Crystal; Symmetry; System; Theory; Remark; Result; expt.
trigonal Al2GaAsSb2; #156; S_As center (next to 4 Al), 1 of 8 replaced; r2SCAN0; -; "theoretical largest Eg near the Fermi energy 0.494 eV; theoretical energy separation between the highest filled and lowest empty states 0.000 eV"; -
hexagonal CaSrNI; #186; -; r2SCAN; -; "theoretical largest Eg near the Fermi energy 2.544 eV; theoretical energy separation between the highest filled and lowest empty states 2.544 eV"; -
hexagonal barium aluminate (BaAl2O4); #182; Fe_Al center, 8.33% Fe doping; DD-r2SCANH; -; "theoretical largest Eg near the Fermi energy 7.061 eV; theoretical energy separation between the highest filled and lowest empty states 7.061 eV; total spin magnetic moment of the cell 5 Bohr magnetons; maximum local spin moment 4.217 Bohr magnetons"; BaAl2O4 (P63): optical gap 6.5 eV (roughly, at 10 K, by ultraviolet excitation spectroscopy, on a powder)
Bi4Si3O12; I-43d; Ni substituting for Bi, 1 in 8; PBEsol; doubtful; theoretical largest Eg near the Fermi energy 2.814 eV; undoped Bi4Si3O12 (I-43d): optical gap 4.35 eV (single crystal, transmission cut-off wavelength)
monoclinic Zn5CdO6; #6; Mn_Zn center (site 4 of 5), 1 of 10 replaced; HSE06; doubtful; theoretical largest Eg near the Fermi energy 1.107 eV; -
trigonal AlLiRb2F6; #164; -; HSE06; -; "theoretical largest Eg near the Fermi energy 9.426 eV; theoretical energy separation between the highest filled and lowest empty states 9.426 eV"; -
monoclinic NiScF5; #15; -; LDA; "not the ground state; doubtful"; theoretical largest Eg near the Fermi energy 1.898 eV; -
tetragonal aluminum niobate (AlNbO4); #109; Cd_Al center, 1 of 6 replaced; HSE06; doubtful; theoretical largest Eg near the Fermi energy 2.008 eV; -